Simulation summary

[r²SCAN-L] Nb2Ni2GeSi [P4mm]: atomic volume = 14.0 Å^3/atom
[SCAN] Pd2In3 [P-3m1, #164], biaxial ε∥ = -2.4%, (0001) plane: atomic volume = 19.1 Å^3/atom
[PBEsol] quaternary Heusler MnCoNiSn: atomic volume = 13.1 Å^3/atom
[MACE-MPA-0 (machine-learned potential)] BaGa4 [I4/mmm, #139]: atomic volume = 23.2 Å^3/atom; vs experiment: volume = 22.48 Å³/atom (diffraction)
[PBEsol] MgZn6Te7 [R3m, #160]: atomic volume = 28.6 Å^3/atom
[vdW-DF-cx] Ga2AlB2P5 [R3m, #160]: atomic volume = 17.1 Å^3/atom
[PET-OMat-S (machine-learned potential)] half-Heusler TiPtGe [F-43m], +1% uniaxial strain along [001]: atomic volume = 17.9 Å^3/atom
[optPBE-vdW] Ca2Pd3Si [R-3m, #166], biaxial ε∥ = +2%, (11-20) plane: atomic volume = 19.2 Å^3/atom